Relaxed structures from a DFT study of Sn on Mg's site in MgAl2O4 (Fd-3m)

They can include metastable forms and reference structures, such as a clean host or a free molecule. Learned potentials proposed many of the starting structures, and made any amorphous part.

A periodic cell (Al24Mg11O48Sn, charge +2), relaxed in r2SCAN with forces of up to 0.13 eV/Å left:
84
Lattice="-8.0847 -4.0424 4.0424 -4.0424 4.0424 8.0847 -4.0424 8.0847 -4.0424" pbc="T T T"
Al -4.042 5.991 -2.017
O -5.935 6.181 -1.922
O -9.997 3.929 -0.107
O -4.137 6.187 -0.129
O -5.938 7.978 -0.126
Al -2.086 2.02 -0.007
Al -8.017 4.038 -0.007
Al -6.051 6.066 -0.009
O -3.944 1.904 0.113
O -6.154 4.16 0.105
O -7.983 5.952 0.107
Mg -7.073 1.008 1.011
Sn -11.116 5.058 1.005
Mg -7.073 9.094 1.005
O -3.941 0.115 1.901
O -10.217 1.914 1.905
O -2.112 1.901 1.9
O -7.985 4.164 1.897
O -6.151 5.955 1.896
Al -2.082 -0.005 2.02
Al -4.05 2.025 2.021
Al -6.047 4.038 2.02
Al -8.015 6.067 2.021
O -8.19 -0.124 2.143
O -5.96 2.133 2.129
O -12.229 3.931 2.125
O -4.145 3.926 2.121
O -9.992 6.171 2.127
O -8.203 7.961 2.123
Mg -5.045 -0.994 3.012
Mg -9.08 3.028 3.043
Mg -5.041 7.063 3.028
O -8.195 -1.914 3.93
O -9.983 -0.127 3.934
O -4.151 2.128 3.929
O -5.95 3.941 3.925
O -8.207 6.163 3.915
O -9.999 7.962 3.919
Al -8.088 0.065 4.036
Al -6.058 2.034 4.032
Al -4.047 4.037 4.026
Al -8.084 8.07 4.036
Al -12.129 4.038 4.105
O -10.225 4.166 4.138
O -12.014 5.952 4.138
Al -10.101 6.07 4.11
O -6.18 0.095 4.157
O -7.968 1.924 4.155
O -6.173 8.167 4.154
O -7.966 9.998 4.156
Mg -11.112 1.008 5.049
Mg -7.072 5.05 5.05
Mg -11.117 9.094 5.05
O -7.967 0.094 5.943
O -6.181 1.924 5.943
O -7.969 8.165 5.949
O -12.016 4.161 5.967
O -3.924 4.156 5.966
O -10.226 5.955 5.972
Al -6.059 0.065 6.064
Al -8.091 2.034 6.064
Al -10.101 4.038 6.074
Al -12.131 6.066 6.072
Al -6.058 8.067 6.066
O -9.994 2.134 6.162
O -8.197 3.94 6.172
O -14.044 6.182 6.183
O -5.938 6.16 6.186
O -12.25 7.979 6.184
Mg -9.111 -0.995 7.076
Mg -5.065 3.02 7.058
Mg -9.093 7.061 7.083
O -8.193 2.128 7.972
O -10.002 3.927 7.977
O -12.251 6.186 7.985
Al -10.102 2.026 8.07
Al -8.096 4.038 8.077
Al -14.14 5.992 8.078
O -10.221 0.116 8.18
O -12.011 1.903 8.177
O -6.156 4.155 8.2
Al -10.105 -0.006 10.039
O -10.223 1.901 10.011
Al -12.131 2.022 10.036

A periodic cell (Al24Mg11O48Sn), relaxed in r2SCAN with forces of up to 0.15 eV/Å left:
84
Lattice="-8.0847 -4.0424 4.0424 -4.0424 4.0424 8.0847 -4.0424 8.0847 -4.0424" pbc="T T T"
Al -4.075 6.017 -2.002
O -6.002 6.134 -1.89
O -9.883 3.818 -0.237
O -4.182 6.133 -0.072
O -6.002 7.946 -0.074
Al -2.078 2.041 -0.026
Al -8.042 4.009 -0.027
Al -6.08 6.048 0.008
O -3.959 1.905 0.108
O -6.168 4.134 0.116
O -7.987 5.932 0.12
Mg -7.053 1.006 0.997
Sn -11.129 5.039 1
Mg -7.091 9.101 0.999
O -3.965 0.1 1.913
O -10.234 1.917 1.894
O -2.148 1.9 1.905
O -7.976 4.146 1.906
O -6.173 5.938 1.921
Al -2.084 -0.03 2.046
Al -4.055 2.015 2.022
Al -6.07 4.031 2.024
Al -8.047 6.077 2.042
O -8.217 -0.073 2.086
O -5.959 2.126 2.133
O -4.161 3.918 2.132
O -8.17 8.006 2.145
O -12.365 3.817 2.246
O -9.896 6.279 2.231
Mg -5.072 -1.032 3.045
Mg -9.114 3.032 3.014
Mg -5.063 7.073 3.027
O -8.314 -1.792 3.813
O -10.041 -0.074 3.911
O -4.162 2.129 3.928
O -5.954 3.927 3.93
Al -8.114 0.052 4.013
Al -6.068 2.024 4.038
Al -4.047 4.034 4.031
O -8.168 6.184 3.961
O -9.983 8.006 3.958
Al -8.085 8.092 4.043
O -7.981 1.932 4.147
Al -12.155 4.009 4.087
O -12.008 5.932 4.141
Al -10.086 6.077 4.081
O -6.179 8.19 4.142
O -6.184 0.117 4.154
O -10.222 4.146 4.152
O -7.973 10.004 4.155
Mg -7.08 5.033 5.048
Mg -11.129 9.101 5.037
Mg -11.13 1.005 5.075
O -7.974 0.117 5.943
O -3.928 4.154 5.938
O -7.986 8.19 5.949
O -6.174 1.931 5.954
O -12.012 4.134 5.96
O -10.206 5.938 5.955
Al -12.12 6.048 6.048
Al -6.046 0.047 6.082
Al -8.089 2.024 6.06
Al -10.104 4.031 6.058
O -14.018 6.135 6.126
O -5.993 6.188 6.135
O -12.203 7.946 6.126
Al -6.077 8.094 6.05
O -9.994 2.126 6.168
O -8.197 3.927 6.173
Mg -9.082 -1.032 7.055
Mg -5.047 3.046 7.08
Mg -9.101 7.073 7.065
O -12.201 6.133 7.946
O -8.2 2.129 7.965
O -9.996 3.918 7.966
Al -10.105 2.015 8.072
Al -8.096 4.034 8.081
Al -14.13 6.017 8.054
O -10.215 0.1 8.163
O -12.02 1.905 8.168
O -6.189 4.154 8.2
Al -10.082 -0.03 10.044
O -10.223 1.9 9.979
Al -12.154 2.041 10.049

A periodic cell (Al24Mg11O48Sn, charge +1, atomic moments summing to 0.8 μB), relaxed in r2SCAN:
84
Lattice="-8.0847 -4.0424 4.0424 -4.0424 4.0424 8.0847 -4.0424 8.0847 -4.0424" pbc="T T T"
Al -4.055 6.004 -2.01
O -5.965 6.157 -1.906
O -9.939 3.872 -0.174
O -4.156 6.159 -0.103
O -5.965 7.961 -0.103
Al -2.078 2.026 -0.015
Al -8.029 4.023 -0.016
Al -6.062 6.055 0
O -3.949 1.901 0.111
O -6.159 4.146 0.11
O -7.98 5.942 0.113
Mg -7.062 1.005 1.004
Sn -11.115 5.048 1.009
Mg -7.077 9.094 1.003
O -3.949 0.105 1.908
O -10.222 1.913 1.901
O -2.128 1.897 1.903
O -7.978 4.154 1.901
O -6.158 5.945 1.908
Al -2.079 -0.019 2.032
Al -4.05 2.018 2.022
Al -6.056 4.032 2.023
Al -8.028 6.07 2.032
O -8.2 -0.104 2.116
O -5.957 2.126 2.131
O -4.151 3.92 2.126
O -8.183 7.981 2.135
O -12.297 3.87 2.184
O -9.937 6.228 2.185
Mg -5.057 -1.016 3.028
Mg -9.093 3.029 3.029
Mg -5.048 7.065 3.028
O -8.25 -1.859 3.872
O -10.006 -0.105 3.924
O -4.153 2.126 3.929
O -5.95 3.931 3.928
O -8.184 6.172 3.939
O -9.988 7.981 3.939
Al -8.096 0.053 4.026
Al -6.06 2.025 4.035
Al -4.044 4.033 4.029
Al -8.082 8.079 4.041
Al -12.139 4.023 4.094
O -10.221 4.154 4.145
O -12.009 5.941 4.141
Al -10.091 6.071 4.094
O -6.173 8.175 4.149
O -6.179 0.104 4.156
O -7.972 1.924 4.151
O -7.967 9.997 4.155
Mg -7.073 5.039 5.049
Mg -11.12 9.094 5.045
Mg -11.118 1.004 5.061
O -7.967 0.103 5.944
O -6.174 1.925 5.949
O -12.013 4.146 5.963
O -3.924 4.152 5.951
O -10.214 5.945 5.964
O -7.974 8.176 5.951
Al -6.05 0.053 6.073
Al -8.087 2.025 6.062
Al -10.1 4.032 6.066
Al -12.123 6.055 6.06
Al -6.064 8.079 6.059
O -9.992 2.127 6.165
O -8.195 3.931 6.173
O -14.029 6.158 6.158
O -5.961 6.171 6.162
O -12.226 7.961 6.158
Mg -9.095 -1.015 7.066
Mg -5.053 3.03 7.069
Mg -9.094 7.065 7.075
O -8.194 2.126 7.969
O -9.996 3.921 7.972
O -12.227 6.159 7.967
Al -10.101 2.018 8.072
Al -8.093 4.032 8.079
Al -14.133 6.004 8.067
O -10.215 0.105 8.172
O -12.013 1.902 8.174
O -6.171 4.151 8.199
Al -10.092 -0.018 10.044
O -10.221 1.898 9.993
Al -12.138 2.028 10.045

A periodic cell (Al52Mg25O104Sn, charge +2), relaxed in r2SCAN:
182
Lattice="12.1271 4.0424 0 4.0424 0 12.1271 0 -12.1271 4.0424" pbc="T T T"
Mg 9.098 1.008 1.008
O 1.904 -2.116 1.902
O 10.005 -2.141 1.918
O 4.139 0.117 1.902
O 12.241 0.093 1.907
Al 2.03 -4.059 2.026
Al 8.09 -2.025 2.025
Al 6.087 -0.01 2.028
Al 12.122 1.949 2.027
O 3.929 -4.15 2.131
O 6.174 -1.91 2.129
O 7.987 -0.111 2.132
O 10.232 2.147 2.122
Mg 7.06 -5.047 3.028
Mg 11.108 -1.011 3.033
Mg 3.053 -1.031 3.052
O 6.165 -8.2 3.934
O 3.928 -5.955 3.934
O 12.018 -5.953 3.933
O 10.231 -4.167 3.942
O 2.13 -4.144 3.928
O 7.98 -1.91 3.932
O 6.175 -0.107 3.927
O 12.027 2.147 3.917
Al 8.068 -8.088 4.035
Al 10.033 -6.056 4.037
Al 2.029 -6.047 4.039
Al 4.049 -4.042 4.047
Al 12.121 -3.97 4.038
Al 6.07 -2.024 4.046
Al 8.091 0.001 4.041
Al 10.105 2.019 4.047
O 1.903 0.119 4.136
O 10.006 0.119 4.148
O 8.205 1.917 4.145
O 4.137 -10.225 4.16
O 1.904 -7.991 4.162
O 10.014 -7.965 4.161
O 8.177 -6.174 4.156
O 5.955 -3.933 4.155
O 4.161 -2.135 4.157
O 12.241 -2.115 4.157
Sn 1.011 -11.116 5.053
Mg 5.053 -7.069 5.053
Mg 9.092 -3.03 5.054
Mg 5.056 1.008 5.051
Mg 13.139 1.012 5.058
O 10.012 -6.179 5.947
O 12.244 -3.948 5.948
O 8.201 0.117 5.946
O 10.003 1.92 5.948
O 5.972 -10.22 5.95
O 8.179 -7.97 5.95
O 1.909 -6.155 5.953
O 4.152 -3.931 5.955
O 5.957 -2.13 5.954
Al 4.115 -10.101 6.07
Al 10.035 -8.089 6.07
Al 2.027 -8.012 6.072
Al 8.065 -6.053 6.074
Al 6.062 -4.039 6.066
Al 4.048 -2.026 6.064
Al 12.118 -2.001 6.075
Al 2.025 -0.008 6.081
Al 10.107 0.005 6.065
O 2.132 -9.996 6.173
O 3.918 -8.21 6.165
O 12.018 -8.194 6.173
O 6.168 -5.952 6.176
O 7.979 -4.153 6.177
O 2.131 -1.906 6.172
O 10.216 -1.912 6.172
O 3.928 -0.109 6.166
O 12.016 -0.103 6.175
Mg 7.075 -9.095 7.083
Mg 3.036 -5.038 7.08
Mg 11.092 -5.027 7.1
Mg 7.084 -1.01 7.056
O 3.918 -10.005 7.959
O 2.122 -8.21 7.961
O 10.23 -8.186 7.96
O 7.977 -5.955 7.975
O 6.172 -4.152 7.977
O 3.934 -1.907 7.977
O 12.015 -1.914 7.974
O 10.213 -0.108 7.974
Al 4.046 -8.08 8.087
Al 6.059 -6.062 8.084
Al 8.076 -4.037 8.092
Al 10.1 -2.012 8.089
Al 4.038 -0.008 8.069
Al 12.126 0.003 8.088
Al 14.145 2.015 8.085
Al 2.027 -10.099 8.157
Al 12.12 -8.09 8.157
O 5.946 -7.979 8.187
O 4.144 -6.179 8.189
O 12.243 -6.18 8.18
O 9.984 -3.919 8.208
O 8.186 -2.121 8.203
O 5.954 0.113 8.175
O 14.037 0.11 8.195
O 12.236 1.912 8.196
Mg 9.094 -7.073 9.1
Mg 5.053 -3.033 9.092
Mg 13.137 -3.027 9.097
Mg 9.099 1.012 9.093
O 4.146 -7.982 9.986
O 12.238 -7.972 10.014
O 5.947 -6.181 9.99
O 14.035 -6.177 10.013
O 8.185 -3.925 10.005
O 9.989 -2.122 10.006
Al 6.072 -0.006 10.033
O 4.162 0.118 10.012
O 12.237 0.108 9.997
O 14.034 1.904 9.992
Al 8.089 -10.102 10.101
Al 6.063 -8.086 10.101
Al 4.039 -6.068 10.102
Al 12.117 -6.053 10.126
Al 10.102 -4.036 10.114
Al 8.089 -2.024 10.103
Al 14.146 -0.006 10.103
Al 12.128 2.017 10.101
O 6.175 -9.995 10.205
O 7.974 -8.194 10.212
O 10.217 -5.951 10.213
O 3.935 -4.152 10.217
O 12.02 -4.152 10.214
O 6.165 -1.896 10.231
O 14.258 -1.915 10.217
O 7.961 -0.1 10.232
O 10.215 2.131 10.22
Mg 3.032 -9.086 11.116
Mg 11.112 -9.099 11.131
Mg 7.075 -5.071 11.108
Mg 11.136 -1.02 11.116
Mg 15.14 3.011 11.097
O 7.974 -9.997 12.017
O 6.17 -8.2 12.016
O 14.263 -8.193 12.026
O 3.933 -5.965 12.015
O 12.017 -5.951 12.023
O 10.216 -4.15 12.019
O 7.961 -1.896 12.026
O 6.173 -0.11 12.018
O 14.263 -0.111 12.02
O 12.026 2.137 12.018
Al 6.074 -10.099 12.105
Al 8.088 -8.081 12.121
Al 10.103 -6.061 12.129
Al 4.036 -4.065 12.116
Al 12.127 -4.043 12.132
Al 6.071 -2.095 12.119
Al 14.151 -2.027 12.128
Al 8.159 -0.008 12.121
Al 10.123 2.026 12.118
O 4.157 -10.219 12.22
O 9.997 -7.972 12.237
O 8.194 -6.173 12.235
O 5.952 -3.952 12.238
O 14.044 -3.941 12.246
O 4.161 -2.118 12.244
O 12.245 -2.137 12.245
O 10.017 0.111 12.239
Mg 5.056 -7.076 13.135
Mg 13.133 -7.074 13.139
Mg 9.098 -3.034 13.139
O 8.199 -7.97 14.03
O 9.995 -6.173 14.039
O 12.243 -3.939 14.047
O 5.947 -10.224 14.053
Al 4.038 -10.1 14.077
Al 10.106 -8.081 14.142
Al 8.09 -6.063 14.144
Al 14.144 -4.04 14.146
O 3.942 -8.21 14.274
O 12.019 -8.193 14.264
O 6.173 -5.961 14.264
O 14.274 -5.962 14.274
Mg 7.095 -9.075 15.139

A periodic cell (Al52Mg25O104Sn), relaxed in r2SCAN:
182
Lattice="12.1271 4.0424 0 4.0424 0 12.1271 0 -12.1271 4.0424" pbc="T T T"
Mg 9.069 0.996 1.004
O 1.905 -2.135 1.907
O 9.976 -2.111 1.897
O 4.155 0.117 1.905
O 12.235 0.093 1.912
Al 2.026 -4.042 2.025
Al 8.07 -2.014 2.014
Al 6.06 -0.002 2.027
O 3.936 -4.153 2.132
O 6.162 -1.909 2.133
O 7.96 -0.111 2.138
Al 12.097 1.968 2.051
O 10.167 2.084 2.155
Mg 7.072 -5.042 3.021
Mg 3.027 -1.005 3.027
Mg 11.095 -1.008 3.032
O 11.897 -5.829 3.81
O 6.172 -8.194 3.927
O 3.936 -5.951 3.93
O 2.135 -4.151 3.932
O 10.17 -4.106 3.906
O 7.958 -1.909 3.93
O 6.161 -0.113 3.937
Al 8.079 -8.088 4.034
Al 2.027 -6.057 4.037
Al 10.052 -6.035 4.013
Al 4.043 -4.041 4.042
Al 12.1 -3.984 4.012
Al 6.054 -2.022 4.043
O 11.99 2.084 3.979
O 8.174 -6.173 4.148
O 5.951 -3.933 4.149
O 12.238 -2.108 4.15
Al 8.07 -0.006 4.053
Al 10.082 2.001 4.063
O 4.156 -10.218 4.157
O 1.909 -7.964 4.155
O 9.987 -7.97 4.154
O 4.145 -2.13 4.151
O 1.909 0.113 4.16
O 9.976 0.094 4.167
O 8.174 1.899 4.172
Mg 5.071 -7.058 5.045
Sn 1.007 -11.116 5.052
Mg 9.078 -3.013 5.057
Mg 5.069 1.007 5.078
Mg 13.145 0.993 5.068
O 9.988 -6.18 5.945
O 12.245 -3.924 5.945
O 5.971 -10.213 5.954
O 8.173 -7.977 5.95
O 1.915 -6.153 5.952
O 4.152 -3.934 5.954
O 5.952 -2.134 5.954
O 8.183 0.1 5.966
O 9.981 1.897 5.973
Al 4.095 -10.077 6.091
Al 10.049 -8.114 6.09
Al 2.05 -8.029 6.09
Al 8.08 -6.06 6.063
Al 6.065 -4.043 6.061
Al 4.042 -2.025 6.062
Al 12.127 -2.016 6.066
Al 2.026 -0.006 6.067
Al 10.1 -0.008 6.07
Al 8.078 2.017 6.077
O 3.978 -8.148 6.198
O 6.178 -5.948 6.174
O 7.977 -4.153 6.166
O 2.132 -1.914 6.175
O 10.22 -1.915 6.172
O 3.933 -0.116 6.174
O 12.016 -0.114 6.178
O 2.25 -9.875 6.291
O 11.894 -8.315 6.295
Mg 7.073 -9.094 7.094
Mg 3.041 -5.051 7.083
Mg 11.129 -5.065 7.061
Mg 7.076 -1.026 7.08
O 3.98 -9.971 8.021
O 2.156 -8.15 8.02
O 10.168 -8.22 8.019
O 7.98 -5.953 7.97
O 6.183 -4.152 7.966
O 3.931 -1.913 7.973
O 12.024 -1.912 7.973
O 10.223 -0.118 7.973
Al 2.051 -10.08 8.138
Al 4.063 -8.063 8.106
Al 12.1 -8.115 8.139
Al 6.072 -6.055 8.09
Al 8.098 -4.048 8.073
Al 10.116 -2.033 8.077
Al 4.038 -0.004 8.08
Al 12.129 -0.001 8.083
Al 14.148 2.022 8.085
O 5.971 -7.959 8.213
O 4.168 -6.153 8.209
O 12.246 -6.183 8.198
O 10.01 -3.946 8.179
O 8.211 -2.146 8.177
O 5.952 0.111 8.177
O 14.041 0.114 8.193
O 12.236 1.912 8.191
Mg 9.077 -7.069 9.112
Mg 5.049 -3.047 9.076
Mg 13.133 -3.014 9.112
Mg 9.113 1.016 9.078
O 4.164 -7.953 10.015
O 12.237 -7.978 10.015
O 5.964 -6.159 10.007
O 14.041 -6.174 10.015
O 8.21 -3.948 9.978
O 10.013 -2.147 9.979
O 4.154 0.116 9.987
O 12.236 0.113 9.992
O 14.039 1.92 9.995
Al 6.069 -8.073 10.119
Al 12.124 -6.062 10.106
Al 4.048 -6.048 10.112
Al 10.113 -4.052 10.092
Al 8.104 -2.04 10.085
Al 6.089 -0.026 10.052
Al 14.148 0.011 10.104
Al 12.128 2.024 10.1
O 6.175 -9.987 10.23
O 7.973 -8.194 10.232
O 10.217 -5.959 10.213
O 12.018 -4.156 10.21
O 3.93 -4.14 10.217
O 6.197 -1.954 10.17
O 14.259 -1.893 10.216
O 8.019 -0.132 10.171
O 10.217 2.133 10.211
Mg 3.031 -9.073 11.117
Mg 11.107 -9.104 11.118
Mg 7.091 -5.046 11.115
Mg 11.111 -1.012 11.099
Mg 15.163 3.038 11.121
O 6.293 -0.226 11.896
O 7.973 -9.992 12.027
O 6.176 -8.188 12.028
O 14.257 -8.198 12.016
O 12.013 -5.951 12.009
O 3.925 -5.936 12.014
O 10.216 -4.159 12.007
O 8.02 -1.955 11.991
O 14.252 -0.097 12.013
O 12.013 2.132 12.009
Al 6.066 -10.098 12.129
Al 8.086 -8.082 12.136
Al 10.107 -6.065 12.124
Al 4.035 -4.036 12.124
Al 12.119 -4.035 12.117
Al 6.092 -2.071 12.1
Al 14.138 -2.005 12.12
Al 8.137 -0.026 12.099
O 4.15 -10.213 12.218
O 9.997 -7.976 12.238
O 8.198 -6.171 12.239
O 5.955 -3.947 12.238
O 14.024 -3.911 12.22
O 4.158 -2.131 12.244
O 12.224 -2.12 12.225
O 10.013 0.113 12.235
Mg 13.122 -7.08 13.118
Mg 5.058 -7.046 13.121
Mg 9.111 -3.049 13.14
O 5.946 -10.219 14.034
O 8.193 -7.974 14.045
O 9.998 -6.172 14.037
O 12.217 -3.917 14.021
Al 4.013 -10.076 14.093
Al 10.104 -8.084 14.147
Al 8.089 -6.063 14.148
Al 14.128 -4.019 14.127
O 3.909 -8.145 14.211
O 14.213 -5.927 14.212
O 12.015 -8.194 14.253
O 6.179 -5.949 14.257
Mg 7.069 -9.098 15.163
Al 10.106 -10.101 16.163

A periodic cell (Al52Mg25O104Sn, charge +1, atomic moments summing to 0.8 μB), relaxed in r2SCAN:
182
Lattice="12.1271 4.0424 0 4.0424 0 12.1271 0 -12.1271 4.0424" pbc="T T T"
Mg 9.086 1.002 1.007
O 1.906 -2.128 1.905
O 9.991 -2.127 1.909
O 4.148 0.117 1.904
O 12.238 0.093 1.909
Al 2.028 -4.051 2.026
Al 8.081 -2.02 2.019
Al 6.072 -0.006 2.027
Al 12.111 1.962 2.037
O 3.933 -4.15 2.131
O 6.169 -1.91 2.131
O 7.974 -0.112 2.135
O 10.201 2.117 2.138
Mg 7.065 -5.046 3.025
Mg 3.039 -1.017 3.039
Mg 11.103 -1.01 3.032
O 6.168 -8.195 3.931
O 3.932 -5.953 3.932
O 11.959 -5.894 3.873
O 2.132 -4.147 3.931
O 10.201 -4.137 3.925
O 7.97 -1.909 3.93
O 6.17 -0.11 3.932
O 12.009 2.117 3.946
Al 8.074 -8.089 4.034
Al 2.028 -6.052 4.037
Al 10.047 -6.047 4.026
Al 4.045 -4.042 4.044
Al 12.111 -3.982 4.026
Al 6.063 -2.022 4.044
Al 8.081 -0.001 4.047
Al 10.095 2.011 4.054
O 4.149 -10.221 4.158
O 1.906 -7.976 4.159
O 9.998 -7.968 4.157
O 8.176 -6.174 4.152
O 5.952 -3.932 4.152
O 4.153 -2.133 4.155
O 12.239 -2.112 4.153
O 1.906 0.116 4.15
O 9.992 0.107 4.156
O 8.19 1.91 4.157
Mg 5.061 -7.064 5.05
Sn 1.01 -11.115 5.053
Mg 9.086 -3.023 5.055
Mg 5.062 1.008 5.062
Mg 13.14 1.003 5.062
O 9.999 -6.18 5.946
O 12.244 -3.935 5.947
O 5.971 -10.217 5.952
O 8.176 -7.973 5.95
O 1.912 -6.154 5.952
O 4.152 -3.931 5.954
O 5.953 -2.132 5.953
O 8.192 0.109 5.956
O 9.993 1.909 5.96
Al 4.101 -10.09 6.079
Al 10.046 -8.101 6.079
Al 2.037 -8.024 6.08
Al 8.074 -6.056 6.068
Al 6.063 -4.04 6.063
Al 4.044 -2.024 6.064
Al 12.122 -2.01 6.07
Al 2.026 -0.007 6.074
Al 10.103 0 6.066
Al 8.084 2.02 6.067
O 2.19 -9.935 6.233
O 11.958 -8.254 6.232
O 3.947 -8.179 6.181
O 6.173 -5.95 6.175
O 7.977 -4.152 6.172
O 2.131 -1.91 6.173
O 10.217 -1.912 6.172
O 3.931 -0.111 6.17
O 12.015 -0.109 6.176
Mg 7.074 -9.095 7.087
Mg 3.037 -5.044 7.08
Mg 11.111 -5.047 7.079
Mg 7.079 -1.018 7.067
O 3.948 -9.988 7.989
O 2.138 -8.18 7.99
O 10.2 -8.202 7.989
O 7.977 -5.954 7.973
O 6.177 -4.153 7.972
O 3.932 -1.911 7.976
O 12.018 -1.912 7.973
O 10.218 -0.113 7.973
Al 2.038 -10.09 8.144
Al 4.053 -8.072 8.095
Al 12.111 -8.101 8.144
Al 6.065 -6.06 8.087
Al 8.086 -4.043 8.082
Al 10.107 -2.022 8.084
Al 4.037 -0.007 8.074
Al 12.127 0.001 8.086
Al 14.146 2.019 8.084
O 5.958 -7.97 8.199
O 4.155 -6.166 8.197
O 12.244 -6.18 8.191
O 9.997 -3.932 8.194
O 8.197 -2.133 8.191
O 5.952 0.111 8.176
O 14.039 0.113 8.194
O 12.236 1.912 8.195
Mg 9.086 -7.071 9.105
Mg 5.051 -3.04 9.086
Mg 13.135 -3.021 9.103
Mg 9.103 1.013 9.086
O 4.154 -7.969 9.999
O 12.237 -7.975 10.014
O 5.956 -6.17 9.998
O 14.037 -6.175 10.013
O 8.197 -3.936 9.992
O 10 -2.134 9.993
Al 6.08 -0.015 10.046
O 4.158 0.116 9.998
O 12.237 0.112 9.994
O 14.036 1.912 9.993
Al 6.065 -8.079 10.109
Al 4.044 -6.059 10.106
Al 12.12 -6.058 10.115
Al 10.106 -4.043 10.104
Al 8.095 -2.031 10.095
Al 14.146 0.002 10.104
Al 12.126 2.021 10.102
O 6.175 -9.991 10.217
O 7.973 -8.195 10.221
O 10.216 -5.954 10.213
O 12.018 -4.153 10.213
O 3.932 -4.148 10.216
O 6.18 -1.924 10.201
O 14.259 -1.905 10.217
O 7.989 -0.116 10.202
O 10.214 2.132 10.214
Mg 3.031 -9.082 11.116
Mg 11.11 -9.101 11.125
Mg 7.082 -5.059 11.112
Mg 11.123 -1.015 11.108
Mg 15.152 3.025 11.109
O 7.973 -9.995 12.02
O 6.173 -8.194 12.02
O 14.258 -8.195 12.021
O 3.928 -5.951 12.014
O 12.014 -5.95 12.016
O 10.217 -4.155 12.013
O 7.989 -1.925 12.01
O 6.231 -0.168 11.958
O 14.258 -0.106 12.016
O 12.021 2.133 12.015
Al 6.069 -10.099 12.118
Al 8.086 -8.082 12.128
Al 10.104 -6.064 12.127
Al 4.036 -4.05 12.12
Al 12.124 -4.039 12.125
Al 6.08 -2.079 12.111
Al 14.143 -2.017 12.125
Al 8.143 -0.016 12.111
O 4.153 -10.217 12.219
O 9.996 -7.974 12.238
O 8.195 -6.173 12.238
O 5.954 -3.95 12.238
O 14.035 -3.927 12.233
O 4.158 -2.127 12.243
O 12.234 -2.128 12.235
O 10.014 0.113 12.237
Mg 5.056 -7.064 13.128
Mg 13.128 -7.076 13.129
Mg 9.104 -3.04 13.139
O 5.947 -10.222 14.042
O 8.196 -7.972 14.037
O 9.995 -6.173 14.038
O 12.231 -3.929 14.035
Al 4.026 -10.09 14.089
Al 10.105 -8.083 14.145
Al 8.088 -6.062 14.147
Al 14.137 -4.031 14.137
O 3.926 -8.179 14.243
O 14.244 -5.946 14.244
O 12.017 -8.193 14.258
O 6.174 -5.956 14.259
Mg 7.08 -9.088 15.152
Al 10.116 -10.1 16.161

A periodic cell (Al24Mg11O48Sn, charge +2), relaxed in HSE06 with forces of up to 0.25 eV/Å left:
84
Lattice="-8.0847 -4.0424 4.0424 -4.0424 4.0424 8.0847 -4.0424 8.0847 -4.0424" pbc="T T T"
Al -4.043 5.992 -2.019
O -5.934 6.184 -1.921
O -10.006 3.937 -0.099
O -4.138 6.189 -0.132
O -5.936 7.979 -0.13
Al -2.085 2.022 -0.007
Al -8.017 4.04 -0.006
Al -6.05 6.068 -0.009
O -3.942 1.903 0.112
O -6.155 4.161 0.104
O -7.98 5.952 0.108
Mg -7.075 1.01 1.01
Sn -11.114 5.054 1.009
Mg -7.072 9.094 1.005
O -3.939 0.116 1.902
O -10.22 1.912 1.906
O -2.113 1.9 1.899
O -7.985 4.166 1.897
O -6.154 5.955 1.896
Al -2.082 -0.005 2.018
Al -4.05 2.025 2.022
Al -6.048 4.038 2.02
Al -8.016 6.069 2.02
O -8.19 -0.129 2.141
O -5.958 2.135 2.13
O -12.223 3.939 2.117
O -4.147 3.926 2.123
O -10.002 6.165 2.118
O -8.205 7.961 2.124
Mg -5.045 -0.995 3.012
Mg -9.08 3.027 3.042
Mg -5.042 7.063 3.028
O -8.185 -1.922 3.938
O -9.981 -0.127 3.933
O -4.151 2.13 3.929
O -5.947 3.939 3.924
O -8.21 6.162 3.913
O -10 7.96 3.916
Al -8.088 0.065 4.034
Al -6.057 2.032 4.031
Al -4.045 4.037 4.028
Al -8.087 8.068 4.035
Al -12.128 4.04 4.106
O -10.224 4.165 4.138
O -12.014 5.952 4.141
Al -10.103 6.068 4.107
O -6.181 0.094 4.156
O -7.968 1.921 4.156
O -6.175 8.167 4.154
O -7.967 9.994 4.155
Mg -11.112 1.01 5.049
Mg -7.072 5.049 5.05
Mg -11.118 9.094 5.05
O -7.966 0.094 5.94
O -6.179 1.921 5.942
O -7.969 8.168 5.948
O -12.02 4.162 5.967
O -3.922 4.156 5.967
O -10.226 5.956 5.969
Al -6.06 0.065 6.062
Al -8.09 2.033 6.065
Al -10.103 4.039 6.074
Al -12.131 6.067 6.072
Al -6.056 8.067 6.067
O -9.992 2.135 6.165
O -8.199 3.939 6.175
O -14.043 6.184 6.189
O -5.935 6.16 6.186
O -12.25 7.978 6.187
Mg -9.111 -0.994 7.078
Mg -5.065 3.019 7.058
Mg -9.093 7.064 7.081
O -8.194 2.13 7.971
O -10 3.926 7.976
O -12.255 6.189 7.983
Al -10.1 2.025 8.072
Al -8.095 4.036 8.078
Al -14.142 5.992 8.082
O -10.221 0.116 8.184
O -12.01 1.904 8.181
O -6.156 4.158 8.199
Al -10.102 -0.005 10.04
O -10.224 1.9 10.01
Al -12.128 2.019 10.038
